crystal; space group; system; theory; result; experiment
LiCd2InTeSe3; Cm; -; hybrid DFT (HSE06); calculated band gap E_g 1.9 eV; -
NbV3; P4/mmm, #123; -; DFT (r2SCAN); "N(E) within ~0.2 eV of E_F 1.725 states/eV per atom; average v_F 3.515 10⁵ m/s; Drude plasma energy ħω_p averaged over directions 7.423 eV; ab-plane unscreened plasma frequency 7.397 eV; ω_p ∥ c 7.475 eV; directionally averaged resistivity–mean free path product 3.951 10⁻¹⁶ Ω m²"; -
ScRbO2; P63/mmc, #194; -2% uniaxial strain along [1-100]; PET-OMAD-S (machine-learned potential); "elastic strain energy 3.483 meV atom⁻¹; uniaxial tensile stress (negative in compression) -3.925 GPa"; -
ZrSc2O; Cmmm, #65; -; HISS; cell volume per atom 18 Å³/atom; -
cubic V3Si; -; +1.6% uniaxial strain along [111]; AM05; cell volume per atom 13 Å³/atom; unstrained V3Si (Pm-3n): volume 13.15 Å³/atom (diffraction)
LuMgNS; P4/mmm, #123; -; DFT (LDA); cell volume per atom 15 Å³/atom; -
Sn3C5; P-43m, #215; -; DFT (r2SCAN); B_0 167 GPa; -
Ga5InSb6; R3, #146; -; DFT (r2SCAN); "a-axis length 7.569 Å; unit cell dimension c 21.63 Å; density ρ 5.543 g cm⁻³; avg. NN distance r_NN 2.667 Å"; -